formula, space group, system, functional, remark, result, experimental value
monoclinic MoTe2, -, "isolated sheet, thickness of 2 layers", r2SCAN+rVV10, -, work function 4.60 eV, "MoTe2 (1T' (monoclinic), P21/m): work function 4.5 eV (film, UPS)"
In6SbAs2P3, P31m, "(10-10) surface, 6.5 Å film", HSE06, -, calculated band gap 1.51 eV, -
HgCdSTe, R3m, "(11-20) surface, 8.9 Å film", PBEsol, -, ionization energy 5.41 eV, -
In3GaO6, R3, "Pb substituting for Ga, 1 in 4", PBEsol, doubtful, calculated widest gap near the Fermi level 0.612 eV, -
WSTe, P-3m1, "I_{Te} center, biaxially strained by -2.25% in the ordered crystal's own (0001) plane, 1 out of 8", PBE+D3(BJ), doubtful, mean distance from the doped site to its 3 nearest neighbours 2.775 Å, -
O3-type NaCrS2, -, -, LAK, -, net moment 0.75 μB/atom, -
As2Te3, C2/m, "isolated sheet, 1-layer", PBE+D3, -, ionization energy 4.70 eV, -
PNbS4, I-4, "Mo_{Nb} center, 1 out of 8", PBE, -, substitution energy 1.26 eV, -